DFT results

1. YHf3N4 [P63/mmc]: r2SCAN meta-GGA Ead of H using r²SCAN -1.23 eV
2. MgMo2O4 [No. 227], gap: HSE06, wavelength: 589, thickness: 500: an independent-particle absorption spectrum (r2SCAN+U, shifted to HSE06's gap) calculated optical absorption edge minus bandgap 0.28 eV, real refractive index (589 nm) 2.30, birefringence Δn at 589 nm 0.012
3. HfTi2N2 [No. 71]: r2SCAN+rVV10 shear modulus G 144 GPa, Young's modulus E 354 GPa
4. Y3Ag3Ga8(001) [No. 71]: r2SCAN meta-GGA surface formation energy 1.10 J/m2
5. CaSc2Au3(111) [No. 123]: r2SCAN meta-GGA electron work function 3.24 eV
6. Ga3AsTe2Se [No. 8], neutral Se monovacancy (V_Se): r2SCAN+rVV10 vacancy-induced change in total magnetic moment 0.20 μ_B
7. Cu3SbSe4 [No. 121]: r2SCAN+rVV10 volume per atom 22.3 Å^3/atom [experimental value: volume = 22.59 Å³/atom (diffraction)]
8. Sc6TeSe5 [No. 12]: r2SCAN meta-GGA E_surf for the lowest-energy termination of the most easily formed face 0.42 J/m2, WF of the most easily formed facet in its most stable termination 3.43 eV
9. Ag16Cd8RhSi7O32 [No. 1]: r2SCAN meta-GGA (remark: the magnetic order is undecided) max. atomic moment 0.41 μ_B, saturation magnetisation μ_0M_s 0.01 T, magnetic energy difference ΔE = E_other − EFM (lowest-energy other order) 0.0 meV per magnetic atom
10. wurtzite-stannite Cu2CdGeS4 [Pmn21]: an optimally tuned hybrid (PBE-based) tuned short-range Fock exchange fraction α 24.3 %, Wannier spread Ω of the orbital used for tuning 4.50 Å²
11. Zr2NbB6 [No. 191]: r2SCAN meta-GGA net magnetization 0.00 Bohr magnetons per atom
12. Y3ZrO [Pm-3m], (110) surface: r2SCAN+rVV10 surface formation energy 1.41 J/m2
13. V2Mo2O11 [R-3m]: r2SCAN+U shear modulus G 29 GPa, Young's modulus E 75 GPa
14. PbMg7Cd16Se16S8 [No. 6]: HSEsol net magnetization 0.00 Bohr magnetons per atom
15. omeiite (OsAs2) [No. 58]: r2SCAN+rVV10 net magnetization 0.00 Bohr magnetons per atom
16. Fe2Ge3 [No. 167]: r2SCAN meta-GGA calculated band-gap energy 0.00 eV
17. TbNi9In2 [No. 127]: r2SCAN meta-GGA (remark: 4f moments left out) net magnetization 0.00 Bohr magnetons per atom
18. Cu7Si [Fm-3m], interstitial N: r2SCAN meta-GGA partial atomic volume of a single added N atom 9.2 Å^3, Δμ_tot of the cell upon incorporation of a single N atom 0.00 μ_B
19. PtSiSb [No. 61], H in an interstitial position (H_i): r2SCAN+rVV10, against HSE06's band edges defect formation energy of interstitial hydrogen in the +1 charge state for EF at the top of the valence band 1.46 eV
20. Ti2PtSi2 [No. 127]: r2SCAN meta-GGA net magnetization 0.00 Bohr magnetons per atom
21. BaRh2Si2 [No. 14]: r2SCAN meta-GGA volume per atom 20.4 Å^3/atom
22. Y5Ag2Sb [No. 140]: r2SCAN+rVV10 volume per atom 26.5 Å^3/atom
23. sodium alanate (NaAlH4) [No. 88]: r2SCAN+rVV10 net magnetization 0.00 Bohr magnetons per atom
24. BaPt2Ga5 [No. 71]: r2SCAN meta-GGA net magnetization 0.00 Bohr magnetons per atom
25. Mg4Ta2O9 [No. 158]: r2SCAN meta-GGA ΔEf -3.07 eV per atom
26. Li5BaAg2 [Immm]: r2SCAN+rVV10 ΔEf -0.08 eV per atom
27. Li7Mg6(10-113) [No. 166]: r2SCAN meta-GGA (remark: on (1 0 −1 13), next to Li and Mg) final-state energy for H2 dissociation onto adjacent sites (r2SCAN) -0.76 eV
28. B20-type manganese monogermanide: r2SCAN meta-GGA ΔE for the lowest-energy site swap of two unlike atoms 1.64 eV
29. Sn2Sb2Te5 [No. 164]: HSE06 hybrid DFT calculated smallest direct gap 0.26 eV
30. Hf44PtB90 [No. 65]: r2SCAN meta-GGA net magnetization 0.00 Bohr magnetons per atom
31. wurtzite-derived Zn3MoN4: G0W0 with the Bethe-Salpeter equation (from r2SCAN) lowest direct exciton energy (G0W0+BSE) 3.26 eV, calculated binding energy of the exciton associated with the optical gap 0.31 eV
32. AcMg6Zn4 [No. 187]: RPBE ΔE_C (RPBE) 2.38 eV